Simulation summary

Calculations on ScZr<sub>3</sub> (P4/mmm) with PBEsol yield a near-Fermi-level density of states (DOS, window half-width ≈ 0.2 eV) of 1.506 states/eV per atom, an average Fermi velocity of 2.681 10⁵ m/s, an isotropic shear modulus μ (Hill approximation) of 30.12 GPa, a VRH-averaged elastic modulus E of 80.51 GPa, a C<sub>11</sub> of 135.4 GPa and a C<sub>12</sub> of 42.57 GPa.
Measurements on InPO4 (Cmcm) find a volume of 11.75 Å³/atom (diffraction). Calculations on CrVO4-type InPO4 (Cmcm) with r2SCAN yield a volume of 12.2 Å3/atom.
With PBEsol+DMFT, we obtain for KTiF<sub>2</sub>Cl<sub>2</sub> (P4/mmm) a largest paramagnetic-state d-shell local moment at long times of 0.977 Bohr magnetons and a largest instantaneous d-electron local moment of 1.259 Bohr magnetons.
With HSE06, we obtain for ordered Zn<sub>0.5</sub>Cd<sub>0.5</sub>Se<sub>0.25</sub>Te<sub>0.75</sub> (C2) (in the Zn<sub>2</sub>Cd<sub>2</sub>STe<sub>3</sub> lattice) a calculated bandgap of 1.82 eV.
Calculations on ordered Zn<sub>0.5</sub>Cd<sub>0.5</sub>Ga<sub>2</sub>O<sub>4</sub> (F-43m) with TPSS (remark: doubtful) yield a hole effective mass (harmonic mean over directions) of 2.008 m_e.
Calculations on In<sub>2</sub>B<sub>3</sub>P<sub>4</sub>As (R3m) with HSE12s yield a calculated bandgap of 0.00 eV.
With mBJ, we obtain for LaYO3 (P-3m1) (at 5 GPa) a calculated minimum direct band gap of 5.136 eV.
Calculations on ordered Sr<sub>0.5</sub>Ca<sub>1.5</sub>Ag<sub>3</sub>Al (R3m) with r²SCAN+SOC yield a heat of formation of -0.29 eV/atom.
Calculations on TiCu<sub>2</sub>Sb (P4/mmm) with HISS yield a calculated bandgap of 0.00 eV.
Calculations on Al4N2PAs (R3m) with HISS yield a calculated bandgap of 0.00 eV.
Calculations on GeAlGaO4 (Cc) with PBEsol yield an average electronic part of the relative permittivity of 3.592 and a direction-averaged n(0) of 1.895.
Calculations on ordered Mg<sub>0.8</sub>Zn<sub>0.2</sub>Se (R-3m) with LDA yield a calculated bandgap of 0.74 eV.
With SG4, we obtain for rhombohedral LaAlO<sub>3</sub> (R-3c) (-4.5% (0001) biaxial strain, out-of-plane dimension fixed) (remark: without LO-TO splitting) a top zone-centre optical mode of 816 cm⁻¹.
Calculations on NbPt<sub>3</sub> (P4/mmm) with PET-OMAD-S (machine-learned potential) yield a C<sub>44</sub> of 96.74 GPa, a Hill-averaged Poisson ratio of 0.340, a polycrystalline longitudinal sound velocity of 4.549 km s⁻¹, a S-wave velocity of the polycrystalline material of 2.241 km s⁻¹ and a Debye characteristic temperature from elastic data of 300.9 K.
With WC, we obtain for AgCuAl<sub>4</sub> (P3m1) a calculated bandgap of 0.00 eV.
With r2SCAN, we obtain for TiNb<sub>5</sub>Al<sub>2</sub>C<sub>4</sub> (P3m1) a basal-plane resistivity due to electron-phonon scattering at room temperature of 38.59 micro-ohm cm, a ρ<sub>ph</sub>(300 K) along c of 159.8 micro-ohm cm, a dimensionless electron–phonon coupling λ<sub>el</sub>-ph of 0.501 and a 300 K electron mean free path of 5.268 nm.
Calculations on CdRuPdIn (F-43m) with PBEsol yield a bulk modulus K of 161 GPa.
With LDA, we obtain for CdI2-type VI<sub>2</sub> (+1.5% [1-100] uniaxial strain) (remark: without LO-TO splitting) a top zone-centre optical mode of 207 cm⁻¹.
Calculations on ordered Ag<sub>2</sub>LiIn<sub>0.5</sub>Ga<sub>0.5</sub> (Cmmm) (in the Ag<sub>4</sub>Zn<sub>2</sub>InGa lattice) with LDA yield a near-Fermi-level density of states (DOS, window half-width ≈ 0.2 eV) of 0.322 states/eV per atom.
With SevenNet-0 (machine-learned potential), we obtain for RbYSeTe (R3m) an isotropic shear modulus μ (Hill approximation) of 13.92 GPa, a VRH-averaged elastic modulus E of 36.10 GPa, a C<sub>11</sub> of 50.47 GPa, a C<sub>12</sub> of 20.14 GPa, a C<sub>13</sub> of 20.26 GPa and a C<sub>33</sub> of 44.27 GPa.
Calculations on CuGaGe (P4/nmm) with PET-MAD-S 1.6 (machine-learned potential) yield an isotropic shear modulus μ (Hill approximation) of 31.07 GPa, a VRH-averaged elastic modulus E of 83.39 GPa, a C<sub>11</sub> of 129.8 GPa, a C<sub>12</sub> of 67.58 GPa, a C<sub>13</sub> of 68.13 GPa and a C<sub>33</sub> of 125.5 GPa.
Calculations on ordered Cd<sub>0.5</sub>Zn<sub>0.5</sub>S (R3m) (-1.6% [0001] uniaxial strain) with PBEsol (remark: without LO-TO splitting) yield a top zone-centre optical mode of 330 cm⁻¹.
Calculations on SrPbSn<sub>2</sub>O<sub>6</sub> (R3) (+1.6% [0001] uniaxial strain) with PBEsol yield a volume of 15.1 Å3/atom.
With HSE06, we obtain for Au<sub>3</sub>Cu<sub>2</sub>Ag (C2/m) a volume of 15.8 Å3/atom.
Calculations on TaMnIr<sub>2</sub> (P4/mmm) with optB88-vdW yield a magnetic moment of 0.43 μB per atom.
Calculations on BeZnGe<sub>2</sub>As<sub>4</sub> (I-4) with SevenNet-l3i5 (machine-learned potential) (remark: without LO-TO splitting) yield a top zone-centre optical mode of 476 cm⁻¹.
Experimentally, unstrained BaO2 (I4/mmm) has a highest zone-centre phonon of 843 cm⁻¹ (powder, Raman). Calculations on tetragonal BaO<sub>2</sub> (I4/mmm) (+1.5% [110] uniaxial strain) with r2SCAN (remark: without LO-TO splitting) yield a top zone-centre optical mode of 912 cm⁻¹.
With SCAN+rVV10, we obtain for MoRu<sub>3</sub> (I4/mmm) a near-Fermi-level density of states (DOS, window half-width ≈ 0.2 eV) of 0.822 states/eV per atom and an average Fermi velocity of 5.257 10⁵ m/s.
With r2SCAN, we obtain for InGa<sub>2</sub>P<sub>3</sub> (I-4m2) (biaxially strained by -1.2% in the (001) plane) an ε<sub>zz</sub> (z normal to the (001) plane) of 1.091 %.
With r2SCAN, we obtain for In6NbSbTe4 (C2/m) a near-Fermi-level density of states (DOS, window half-width ≈ 0.4 eV) of 0.427 states/eV per atom, an isotropic shear modulus μ (Hill approximation) of 13.54 GPa, a VRH-averaged elastic modulus E of 35.88 GPa, a Hill-averaged Poisson ratio of 0.325, a polycrystalline longitudinal sound velocity of 2.783 km s⁻¹ and a S-wave velocity of the polycrystalline material of 1.419 km s⁻¹.
Calculations on PbTa2O6 (P4/mmm) with MACE-MPA-0 (machine-learned potential) (remark: without LO-TO splitting) yield a top zone-centre optical mode of 857 cm⁻¹.
With rVV10, we obtain for ZrSn<sub>2</sub>S<sub>3</sub>Se<sub>3</sub> (P3m1) a bulk modulus K of 36 GPa.